Calculated properties

- CoPtGeSi [#25]: PET-OMat-S (machine-learned potential) bulk modulus 174 GPa
- diamond-cubic germanium: DFT-LDA bulk modulus 73 GPa [experiment: bulk modulus 76 GPa (isotropic aggregate from single-crystal data)]
- KCdSb [#129]: PET-OMAD-S (machine-learned potential) bulk modulus 23 GPa
- Ca2PbSnO6 [#123]: MACE-MPA-0 (machine-learned potential) bulk modulus 140 GPa
- SnPtS4 [#164]: r2SCAN+rVV10 bulk modulus 43 GPa
- Al4PAs2Sb [#6]: MACE-MPA-0 (machine-learned potential) bulk modulus 76 GPa
- GaAlSb2 [Cm]: PET-OMat-S+D3(BJ) (machine-learned potential) bulk modulus 50 GPa
- cubic perovskite caesium calcium chloride [#221]: GGA-PBE bulk modulus 24 GPa [experiment: bulk modulus 25.3 GPa (cubic perovskite, 290 K, high-pressure neutron powder diffraction)]
- Sn2CGe [#115]: PBE+D3(BJ) bulk modulus 69 GPa
- delafossite copper indium oxide: GGA-PBE bulk modulus 120 GPa
- WRu [#187]: GGA-PBEsol bulk modulus 326 GPa
- ScInAlN3 [#156]: PET-OMat-S (machine-learned potential) bulk modulus 192 GPa